DFT results

Ag15CdIn15S16Se16Sn (C2), NM calculation / HSEsol / volume 25.6 Å³ per atom
GeMo (P213) / r²SCAN / volume 15.3 Å³ per atom
Al2Ge2O8Sr (P-3) / HSE06 / volume 14.7 Å³ per atom
CuLuO2 (R-3m) / r²SCAN / volume 11.8 Å³ per atom
CaGeO5Zr (P-1) / HSE06 / volume 13.3 Å³ per atom
Ga4Ta11 (P2/m) / r²SCAN / volume 17.1 Å³ per atom
Cu2ZnSnS4 (Pmn21) / r²SCAN / volume 19.8 Å³ per atom; vs experiment: Cu2ZnSnS4 (I-4): volume = 20.02 Å³/atom (293 K, diffraction)
In4LiNi (I4/mcm) / r²SCAN+rVV10 / volume 19.6 Å³ per atom
Ag2PbS2Se (Cmc21) / HSE06+D3 / volume 25.4 Å³ per atom
RhSnYb (P-62m) / r²SCAN+rVV10 / volume 20.5 Å³ per atom; vs experiment: volume = 20.01 Å³/atom (diffraction)
CdO40Si8Zn15 (P1) / r²SCAN / volume 13.7 Å³ per atom
CCaN2 (R-3m) / r²SCAN+rVV10 / volume 14.3 Å³ per atom; vs experiment: volume = 14.54 Å³/atom (diffraction)
SmBi3O4Cl4 (Pmm2) / HSE06 / volume 19.8 Å³ per atom
Hf3N8Y5 (R-3m) / PBEsol / volume 13.0 Å³ per atom
tetragonal S2Si / r²SCAN / volume 22.3 Å³ per atom; vs experiment: volume = 21.34 Å³/atom (diffraction)
AuO6Sc3 (P-1) / HSE06 / volume 11.4 Å³ per atom
zinc-blende HgSe (F-43m) / r²SCAN+rVV10 / volume 29.0 Å³ per atom; vs experiment: volume = 28.07 Å³/atom (diffraction)
YHf3N4 (Cmmm) / r²SCAN / volume 12.2 Å³ per atom
CaGa2Se4 (P-3m1) / r²SCAN+rVV10 / volume 25.8 Å³ per atom; vs experiment: CaGa2Se4 (Fddd): volume = 25.00 Å³/atom (diffraction)
Y16Bi15VO48 (P1) / r²SCAN / volume 15.9 Å³ per atom
BeP2 (P21/c) / r²SCAN / volume 16.3 Å³ per atom
In5P3Te3 (Cm) / r²SCAN+rVV10 / volume 29.9 Å³ per atom
LiO24P6Ti4Tl (R-3) / HSE06 / volume 12.8 Å³ per atom
HgCd4S5 (P63mc), no spin / r²SCAN / volume 25.5 Å³ per atom